How well do first-principles methods describe CaRh2P2 (I4/mmm)?

### Lattice constant a
| source | value | notes |
|---|---|---|
| DFT (PBE) | 4.038 Å | calculated |
| DFT (PBEsol) | 3.981 Å | calculated |
| r2SCAN meta-GGA | 4.014 Å | calculated |
| lab | 4.018 Å | ThCr2Si2-type collapsed tetragonal, single crystal, X-ray diffraction |

### Lattice constant c
| source | value | notes |
|---|---|---|
| r2SCAN meta-GGA | 9.671 Å | calculated |
| DFT (PBEsol) | 9.652 Å | calculated |
| DFT (PBE) | 9.732 Å | calculated |
| lab | 9.655 Å | ThCr2Si2-type collapsed tetragonal, single crystal, X-ray diffraction |